According to LDA, CsLiO [P4/nmm] has a calculated smallest direct gap of 1.692 eV.
According to HSE, Al2CuAg3 [Pm, #6] has a calculated band gap of 0.00 eV.
According to r²SCAN, Cu2O [Pn-3m, #224] (pressurized to 4 GPa) has a volume of 12.4 Å³ per atom. In the lab, Cu2O (Pn-3m) at ambient pressure shows a volume of 12.97 Å³/atom (diffraction).
According to HSE, VNi [Pm-3m, #221] has a formation energy of -0.21 eV per atom.